Simulation summary

At the r²SCAN level, LuLiF4 (No. 88) shows a mean atomic volume of 11.5 Å3/atom.
Measurements on AlLiK2F6 (Fm-3m) find a volume of 12.06 Å³/atom (diffraction). According to r2SCAN0, AlLiK2F6 (No. 186) has a mean atomic volume of 11.9 Å3/atom.